Simulation summary

## krypton (Kr) [R-3m, rhombohedral], pressurized to 8 GPa
SevenNet-l3i5+D3(BJ) (machine-learned potential) results
volume: 33.2 Å³ per atom

## C10H2I2O2S2 [P2_1/c, monoclinic], pressurized to 3 GPa
r2SCAN+D3(BJ) results
volume: 13.9 Å³ per atom
observed: C10H2I2O2S2 (P21/c) at ambient pressure: volume = 16.37 Å³/atom (93 K, diffraction)

## IrNbCa2O6 [Fm-3m, cubic]
PBEsol results
volume: 12.1 Å³ per atom

## Cs2UO2Cl4 [C2/m], +0.75% biaxial strain in the (001) plane
r2SCAN+D4 results
volume: 29.4 Å³ per atom
observed: unstrained Cs2UO2Cl4 (C2/m): volume = 28.58 Å³/atom (100 K, diffraction)

## chalcopyrite CdGeAs2 [I-42d], -1.5% biaxial strain in the (110) plane
r2SCAN results
volume: 24.8 Å³ per atom

## Zn3Hg2Se3Te2 [R3m, rhombohedral]
vdW-DF-cx results
volume: 28.5 Å³ per atom

## zirconium dodecaboride (ZrB12) [Fm-3m, cubic], biaxially strained by -1.2% in the (111) plane
r2SCAN results
volume: 7.6 Å³ per atom
observed: unstrained ZrB12 (Fm-3m): volume = 7.82 Å³/atom (293 K, diffraction)

## Zn4Ca2SrBaGe4 [C2/m, monoclinic]
PBEsol results
volume: 23.0 Å³ per atom

## Al2Mn [P4/mmm, tetragonal]
PBEsol results
volume: 15.6 Å³ per atom

## Rh4TiMg3 [P4/mmm, tetragonal], under uniaxial strain of +2.4% in the [001] direction
r2SCAN-L results
volume: 14.9 Å³ per atom

## GaRh5Gd [R-3, rhombohedral]
PBE+U results
volume: 16.7 Å³ per atom

## ZnMgSr4Sb4 [Cm, monoclinic]
PET-OMAD-S (machine-learned potential) results
volume: 32.1 Å³ per atom